We ran GGA-PBEsol on a (110) film of ZnGeAs2 (about 8 Å thick, with P for the outermost As) and found that its E$_{vac}$ − E$_{VBM}$ is 5.04 eV.

When a (110) slab of TiS$_{2}$ (titanium disulfide) in I$\bar{4}$2d (7.6 Å thick layer) is calculated with HSE (remark: doubtful: the cells may differ in a second way, such as a distortion that only some of them made, so their differences needn't come from the stated change), the E$_{vac}$ − E$_{VBM}$ is 7.11 eV.

When a (11$\bar{2}$0) slab of BaSrZnAs$_{2}$ in P3m1 (4.4 Å thick layer) is calculated with DFT-LDA, the E$_{vac}$ − E$_{VBM}$ is 2.69 eV.

We ran vdW-DF-cx on a sheet of SnGeSe2 in P21/m (2 layers) and found that its E$_{vac}$ − E$_{VBM}$ is 4.87 eV.

When a (001) slab of Hg$_{3}$O$_{2}$Cl$_{2}$ in P2$_{1}$/c (9.6 Å thick layer) is calculated with PBE+D4 (remark: doubtful: the cells may differ in a second way, such as a distortion that only some of them made, so their differences needn't come from the stated change), the E$_{vac}$ − E$_{VBM}$ is 6.89 eV.

We ran GGA-PBE on a (11$\bar{2}$0) slab of CdZnNF in P3m1 (6.8 Å thick layer) and found that its E$_{vac}$ − E$_{VBM}$ is 4.89 eV.

We ran WC on a two-dimensional structure of WMoS$_{3}$Se (remark: doubtful) and found that its E$_{vac}$ − E$_{VBM}$ is 5.90 eV.

When a (10$\bar{1}$0) slab of Ge$_{3}$Si in P6$_{3}$mc (H-capped slab of thickness 7.0 Å) is calculated with PW91, the E$_{vac}$ − E$_{VBM}$ is 4.65 eV.

When a (010) slab of La$_{2}$YScO$_{6}$ in Cm (3.7 Å thick layer) is calculated with DFT-LDA, the E$_{vac}$ − E$_{VBM}$ is 4.83 eV.

We ran GGA-PBEsol on a (001) slab of zabuyelite (lithium carbonate) (11.5 Å thick layer) and found that its E$_{vac}$ − E$_{VBM}$ is 5.90 eV.

When a two-dimensional structure of Pb$_{3}$SnO$_{4}$ in Pm (1-layer) is calculated with vdW-DF-C09 (remark: doubtful), the E$_{vac}$ − E$_{VBM}$ is 4.86 eV.

We ran GGA-PBEsol on a (100) slab of TaNbO$_{5}$ in Pmn2$_{1}$ (3.9 Å thick layer) and found that its E$_{vac}$ − E$_{VBM}$ is 6.59 eV.

We ran GGA-PBEsol on a (110) slab of tetragonal silver gallium sulfide (10.0 Å thick layer) and found that its E$_{vac}$ − E$_{VBM}$ is 5.96 eV.

When a (001) slab of Ga$_{2}$Al$_{2}$SiO$_{8}$ in C2/m (22.5 Å thick layer) is calculated with GGA-PBE, the E$_{vac}$ − E$_{VBM}$ is 6.63 eV.

When a sheet of rhombohedral Sb2Se3 in R-3m (1 layer) is calculated with PBE+D4, the E$_{vac}$ − E$_{VBM}$ is 5.39 eV. Measurements on Sb2Se3 (orthorhombic, Pbnm setting, Pnma) find an ionisation energy of 5.13 eV ((100) face, XPS valence band edge and secondary electron cut-off).

When a (010) slab of NaCuO$_{2}$ (sodium cuprate(III)) in C2/m (8.3 Å thick layer) is calculated with r²SCAN, the E$_{vac}$ − E$_{VBM}$ is 4.07 eV.